Computed values

According to r2SCAN0, thiourea phase I (CH<sub>4</sub>N<sub>2</sub>S) (under 4 GPa) has a calculated band gap of 5.2 eV. At the HSE06 hybrid DFT level, ilmenite-type ZnTiO<sub>3</sub> (under uniaxial strain of +0.5% in the [0001] direction) shows a mean transverse strain of -0.106 %. At the SevenNet-0 (machine-learned potential) level, W7Rh6 (R-3m) shows a formation energy of -0.1 eV/atom. According to DFT (PBEsol), Y3Ni4Zn2 (C2/m) has a density of states within about 0.2 eV of the Fermi level of 0.568 states/eV per atom. At the HSE06 hybrid DFT level, Te (P3<sub>1</sub>21, trigonal) (under uniaxial strain of -1.2% in the [0001] direction) shows a volume of 37 Å³/atom. When unstrained Te (P3121) is measured, the volume is 33.94 Å³/atom (diffraction). At the HSE06 hybrid DFT level, CoRhCl6 (R-3) (at 12 GPa) shows a calculated smallest direct gap of 1.730 eV and a largest spin moment on one atom of 0.000 μB. At the Stillinger-Weber (force field) level, CdHg3Zn3Te7 (R3m) (+2.4% biaxial strain in the (0001) plane) shows a volume of 32 Å³/atom. According to rSCAN, Al<sub>2</sub>Ga<sub>3</sub>P<sub>4</sub>As (R3m, rhombohedral) has a calculated smallest direct gap of 1.961 eV.